GaAl2P2As (space group P3m1), +3% biaxial strain in the (0001) plane, other dimensions held
functional: PBEsol+D3(BJ)
conduction-band effective mass: 0.13 m_0

cubic Cs2AgBiCl6
functional: LDA
hole conductivity effective mass (directional harmonic mean): 0.387 m_0

C1 N1 Nb1 Ta1 (space group Pmm2)
functional: MACE-MPA-0 (machine-learned potential)
remark: without LO-TO splitting
maximum zone-center phonon frequency (no LO-TO splitting): 533 1/cm

Ca2 N2 Zn1 (space group I4/mmm), +1.6% biaxial strain in the (001) plane
functional: PET-MAD-S 1.6 (machine-learned potential)
Tr(κ_L)/3 at 300 K: 7.580 W/(m K)
phonon thermal conductivity perpendicular to the c-axis at 300 K: 7.446 W/(m K)
lattice thermal conductivity in the c direction at 300 K: 7.848 W/(m K)
isotopically pure lattice thermal conductivity κ_pure at 300 K, averaged over x, y and z: 7.874 W/(m K)

Pt1 Rh1 (space group P4/mmm)
functional: LDA
remark: doubtful: it includes the strain energy of another functional's geometry
mixing energy relative to Pt and Rh in the Fm-3m structure: -14.78 meV atom⁻¹

alpha-GaF3
functional: PBEsol
remark: doubtful
lattice constant c: 13.13 Å
average nearest-neighbor distance ⟨d_NN⟩: 1.900 Å
experimental value: a = 5.012, c = 12.99 Å (293 K, diffraction)

rocksalt LaS, -2.4% biaxial strain in the (001) plane, other dimensions held
functional: PBE
resistivity–mean free path product in the basal plane: 10.76 10⁻¹⁶ Ω m²
c-axis resistivity scaling figure of merit (ρ_0λ): 11.59 10⁻¹⁶ Ω m²
strain-induced change in total energy: 22.44 meV atom⁻¹
⟨σ_∥⟩ (tension positive): -6.190 GPa

ScAuGe (space group P63mc)
functional: PBE
formation energy: -0.73 eV/atom

C1 N1 Na1 O1 (space group R3m), +2% biaxial strain in the (0001) plane, other dimensions held
functional: PBEsol
conduction-band effective mass: 0.66 m_0

cubic AlAs
functional: PBEsol
V/N: 22.9 Å³ per atom
experimental value: volume = 22.67 Å³/atom (diffraction)

ordered Na0.5Li0.5CoO2 (space group R-3m), 2 + 2 superlattice
functional: PBEsol
V/N: 8.6 Å³ per atom

scheelite-type CaMoO4 (space group I41/a)
functional: PBEsol
conduction-band effective mass: 2.67 m_0

Al1 C2 Ti1 (space group R-3m)
functional: PW91
mean density of states in a window of roughly ±0.2 eV centred on E_F: 0.446 states/eV per atom
mean Fermi speed: 4.624 10⁵ m/s

hexagonal ReB2 (space group P6_3/mmc), +0.5% uniaxial strain along [0001]
functional: PBEsol
lattice parameter a: 2.890 Å
lattice constant c: 7.487 Å
mass density: 12.75 g/cm^3
average nearest-neighbor distance ⟨d_NN⟩: 1.955 Å
shortest bond length from B to its first coordination sphere: 1.817 Å
longest B bond length in the first coordination shell: 1.817 Å
experimental value: unstrained ReB2 (P63/mmc): a = 2.899, c = 7.475 Å (powder, 300 K, X-ray diffraction), density = 12.669 g/cm³ (X-ray)

Hf1 Si1 Ta1 (space group Ima2)
functional: PBE
mean density of states in a window of roughly ±0.2 eV centred on E_F: 0.540 states/eV per atom

As1 Mg1 Ni1 (space group F-43m)
functional: r2SCAN
remark: doubtful: it includes the strain energy of another functional's geometry
formation energy: -0.47 eV/atom

rock-salt TaC (space group Fm-3m)
functional: PBEsol
mean density of states in a window of roughly ±0.2 eV centred on E_F: 0.313 states/eV per atom
mean Fermi speed: 9.604 10⁵ m/s
Drude ħω_p (rms average over x, y and z): 8.305 eV
ρ × λ (directional average): 6.938 10⁻¹⁶ Ω m²
experimental value: plasma energy = 7.9 eV (fit to optical phase data)

rhombohedral AlF3, -3% biaxial strain in the (0001) plane
functional: BLYP
strain-induced change in total energy: 4.227 meV atom⁻¹
⟨σ_∥⟩ (tension positive): -1.821 GPa

rocksalt NaF (space group Fm-3m), -2% uniaxial strain along [110]
functional: PBE0@PBE
computed bandgap energy: 9.29 eV
experimental value: unstrained NaF (Fm-3m): band gap = 11.5 eV (approximate value)

V1 Zr3 (space group Fm-3m)
functional: r2SCAN
remark: doubtful: it includes the strain energy of another functional's geometry
mixing energy relative to V and Zr in the Im-3m structure: 8.025 meV atom⁻¹

C1 Li2 N2 (space group I4/mmm), +1% uniaxial strain along [001]
functional: PBEsol
computed bandgap energy: 3.66 eV

3R-CaSi2 (space group R-3m)
functional: r2SCAN
resistivity–mean free path product in the basal plane: 50.61 10⁻¹⁶ Ω m²
c-axis resistivity scaling figure of merit (ρ_0λ): 48.15 10⁻¹⁶ Ω m²

Na2HgO2 (space group I4/mmm)
functional: r2SCAN
lattice parameter a: 3.381 Å
lattice constant c: 13.35 Å
mass density: 6.060 g/cm^3
average nearest-neighbor distance ⟨d_NN⟩: 2.119 Å
experimental value: a = 3.42 Å

L21-TiNi2Al
functional: PBEsol
incompressibility: 180 GPa